DFT results

omega-phase niobium by GGA-PBEsol → cell volume per atom 18 Å³/atom [lab value: Nb (Im-3m): volume 17.98 Å³/atom (diffraction)]
Na₈Se₃O [#221] by mBJ (remark: doubtful) → direction-averaged hole mass mh (harmonic mean) 6.088 m₀
Sr₅MgSeS₅ [#8] by r²SCAN → ρ 3.668 g/cm³, average distance from each atom to its closest neighbor 2.877 angstrom, a-axis lattice constant 7.292 angstrom, unit-cell parameter b 12.67 angstrom, cell parameter along the c axis 7.279 angstrom, conventional unit cell angle β 109.2 deg
Hf₃Ti₂In [#65] by MACE-MPA-0 (machine-learned potential) → cell volume per atom 20 Å³/atom
CaZnSi₂N₄ [#82] by GGA-PBEsol (remark: doubtful) → direction-averaged hole mass mh (harmonic mean) 3.065 m₀
BaSr3H4P4 [Imm2] by rev-vdW-DF2 → direction-averaged hole mass mh (harmonic mean) 0.612 m₀
CsCaSbCl6 [P312] by DD-RSH-CAM → calculated band gap 6.1 eV
InAlPSb [R3m] by SOGGA → cell volume per atom 27 Å³/atom
Sn₂SiS₃Se₃ [#156] by rVV10 → E_form -0.3 eV per atom
Au₂WS₄ [#121] by r²SCAN → direction-averaged hole mass mh (harmonic mean) 0.589 m₀
NaCdI₃ [#12] by SevenNet-0+D3(BJ) (machine-learned potential) → lowest zone-center optical phonon frequency (negative if imaginary) 22.03 cm⁻¹
trirutile-type magnesium tantalate, +1.6% uniaxial deformation along [110], cell otherwise fixed by GGA-PBEsol → calculated smallest valence-to-conduction band gap at the same k-point 2.917 eV [lab value: unstrained MgTa2O6 (P42/mnm): band gap 4.28 eV (absorption edge in optical transmission)]
Mn₃AgAs [#115] by LDA → E_form 0.8 eV per atom
Co2HfSi2 [I4/mmm] by OFR2 → E_form -0.7 eV per atom
CaGaSi [Pmmm] by HSE12+SOC → DOS near EF (about ±0.2 eV) 0.266 states/eV per atom
Ta₄N₃ [#139], ε_[001] = +2.4%, uniaxial by PET-OMat-S (machine-learned potential) → cell volume per atom 12 Å³/atom
TaCoGe [P4/nmm] by HSE06 → second-order elastic constant C33 431.1 GPa, second-order elastic constant C44 84.40 GPa, ν (Hill average) 0.301, polycrystalline longitudinal sound velocity 5.467 km s⁻¹, polycrystalline shear wave velocity 2.919 km s⁻¹, Debye temperature from elastic constants 404.2 K
VIr3 [Pm-3m], on the lattice of TiIr3 by HSE06 → calculated band gap 0.0 eV
SrMg₂BiSb [#63] by r2SCAN+rVV10 (remark: doubtful: it includes the strain energy of another functional's geometry) → E_form -0.7 eV per atom
CaRuSi₂ [#123] by r²SCAN → resistivity–mean free path product in the basal plane 15.02 10⁻¹⁶ Ω m², ρ0λ along c 16.74 10⁻¹⁶ Ω m²
In3Ga2B2Bi7 [R3m] by r2SCAN+SOC → cell volume per atom 32 Å³/atom
alpha-carbon monoxide by rVV10 (remark: doubtful: two programs disagree under rVV10) → cell volume per atom 20 Å³/atom
ordered Hg₀.₈Cd₀.₂Se₀.₂Te₀.₈ [#160], strained +1.2% in shear between [112̄0] and [0001] by rVV10 → calculated band gap 0.0 eV
Ta₂CB [#187] by HSE06 → DOS near EF (about ±0.2 eV) 0.207 states/eV per atom, average Fermi velocity 6.895 10⁵ m/s
YAgO₂ [#194], at 8 GPa by GGA-PBEsol → cell volume per atom 15 Å³/atom
ordered Zn₀.₇₅Cd₀.₂₅S [#215] by r2SCAN+D4 → static dielectric constant κ 9
ordered Sn₀.₄Si₀.₂Ge₀.₄ [#160] by optB88-vdW (remark: doubtful: it includes the strain energy of another functional's geometry) → energy relative to the composition-weighted average of Sn₂Si₃ and Sn₂Ge₃ in their R3m forms 5.262 meV atom⁻¹
Sc₃MgGa₂ [#123] by r²SCAN → ρ 4.142 g/cm³, average distance from each atom to its closest neighbor 2.921 angstrom, a-axis lattice constant 3.426 angstrom, cell parameter along the c axis 10.20 angstrom, average distance from the Mg site to its 8 nearest neighbors 3.061 angstrom
Mg3BN3 [P4/mmm], -3% biaxial strain in the (001) plane by HSE06 → calculated band gap 1.6 eV
RbY₂InS₄ [#187] by BEEF-vdW → lowest zone-center optical phonon frequency (negative if imaginary) 33.83 cm⁻¹
Ga₄SnSb₂S [#121] by LDA → E_form -0.2 eV per atom
Mg₂Pd₂Zn [#71] by GGA-PBEsol → bulk elastic modulus 93 GPa